Computed values

r2SCAN+D3(BJ) gives ordered Cs0.5K0.5GeBr3 in Pm a calculated E_gap of 3.46 eV.
optB88-vdW predicts that CuSb2GaTe5 in P3m1 (+2.4% (0001) biaxial strain) has a calculated E_gap of 0.00 eV.
GGA-PBEsol predicts that AlBiSc2O6 in R3 (uniaxial strain ε = +1% along [0001]) has a calculated E_gap of 2.57 eV.
GGA-PBE gives SnAlPr in I41md (+3% (001) biaxial strain) a calculated E_gap of 0.00 eV.
GGA-PBEsol gives ordered HfTa0.5Nb0.5C2 in Imma (Imma site ordering, fraction of unlike pairs = 46%) a calculated E_gap of 0.00 eV.
rev-vdW-DF2 predicts that SnTiBa2O6 in P4/mmm (uniaxial strain ε = -2.4% along [001]) has a calculated E_gap of 2.49 eV.
rev-vdW-DF2 predicts that ordered Ta1.5Nb1.5Br8 in Cm (-0.5% (001) biaxial strain) (remark: doubtful: the gap is so narrow that the bands may be crossed or inverted) has a calculated E_gap of 0.05 eV.
GGA-PBE predicts that ScGaBN3 in P3m1 (constrained to the GaAlBN3 lattice) has a calculated E_gap of 2.49 eV.
GGA-PBE predicts that ordered Na0.5Li0.5C in C2/c (+0.75% (001) biaxial strain) has a calculated E_gap of 3.49 eV.
LDA+SOC predicts that barium chloride in P-3m1 has a calculated E_gap of 4.59 eV.
HSE06@PBE gives a 2D sheet of zirconium disulfide (uniaxially strained in-plane by +2.4%, normal to a shortest lattice vector) a calculated E_gap of 2.12 eV.
DFT-LDA gives SnSi3Ge4 in Cm (remark: doubtful: the gap is so narrow that the bands may be crossed or inverted) a calculated E_gap of 0.14 eV.
Experimentally, ThIr (Cmcm) has a band gap of 0 eV (a metal, no gap). r2SCAN+SOC predicts that ThIr in Cmcm has a calculated E_gap of 0.00 eV.
In the lab, unstrained ZnIn2Se4 (thiogallate, I-4) shows a band gap of 1.74 eV (300 K, indirect, optical). HSE06@PBE gives zinc indium selenide in Aem2 (+2.4% (001) biaxial strain) a calculated E_gap of 1.69 eV.
HSE06@PBE predicts that AlBN2 in P3m1 has a calculated E_gap of 5.53 eV.
HSE gives hafnium germanate in P-421m a calculated E_gap of 4.02 eV.
Experimentally, CdO (Fm-3m) has an optical gap of 2.3 eV (direct). TASK predicts that cadmium oxide in Fm-3m has a calculated E_gap of 0.72 eV.
As measured, unstrained NiPtSi (P-62m) has a band gap of 0 eV (metallic, no gap). GGA-PBEsol gives NiPtSi in F-43m (+3% (110) biaxial strain) a calculated E_gap of 0.00 eV.
As measured, Sn3N4 (γ, spinel, Fd-3m) has a band gap of 1.6 eV (direct, approximate). HSE03 predicts that β-tin nitride has a calculated E_gap of 1.19 eV.
AM05 gives HfTiV2Se8 in Cmm2 a calculated E_gap of 0.00 eV.
r²SCAN predicts that ordered Mg0.1Cd0.1Zn0.8Se in P3m1 (+3% (10-10) biaxial strain) has a calculated E_gap of 1.21 eV.
HSE predicts that GaGe2SbSe5 in P3m1 (constrained to the ScGe2SbSe5 lattice) has a calculated E_gap of 0.54 eV.
In experiments on Hf0.5Ti0.5O2 (orthorhombic, Pbcn), the optical gap is 3.42 eV (film, as deposited, indirect allowed transition, XPS Hf:Ti 0.48:0.52, optical absorption). HSE gives ordered Hf0.5Ti0.5O2 in C2/m (+1% (010) biaxial strain) a calculated E_gap of 4.28 eV.
HSE gives a 2D sheet of indium(I) iodide (+1% in-plane uniaxial strain perpendicular to the shortest lattice vector, other dimensions fixed) a calculated E_gap of 2.78 eV.
In experiments on GaTe0.5Se0.5 (alloy, monoclinic, C2/m), the band gap is 1.8 eV (nanostructure, photoluminescence). DFT-LDA gives Ga2TeSe in R3m (-2.25% biaxial strain in the (0001) plane) a calculated E_gap of 0.43 eV.
When CsTlCl3 (perovskite) is measured, the optical gap is 2.5 eV (approximate value). GGA-PBEsol predicts that CsTlCl3 in Fm-3m has a calculated E_gap of 0.71 eV.
Measurements on LiBiO3 (Pccn) find an optical gap of 1.63 eV (diffuse reflectance). GGA-PBEsol gives LiBiO3 in R3c a calculated E_gap of 0.81 eV.
AM05 gives a 2D sheet of PdPtSe2S2 (biaxial in-plane strain ε = +1.6%) a calculated E_gap of 0.64 eV.
TPSS predicts that Sr2LaTaO6 in P4/mmm has a calculated E_gap of 0.00 eV.
r²SCAN gives Ti2SnCaO6 in P4/mmm a calculated E_gap of 1.88 eV.
PBE0@PBE gives Ga2AsBr in R3m (-1% (0001) biaxial strain) (remark: doubtful: the step to a band edge, which was taken from another method's bands, may not hold here) a calculated E_gap of 2.36 eV.
In the lab, unstrained FeAsS (P21/c) shows a band gap of 0.78 eV. GW (G0W0 from PBE) gives iron arsenic sulfide in P21/c (shear strain of +2.25% between the [100] and [010] directions) a calculated E_gap of 1.00 eV.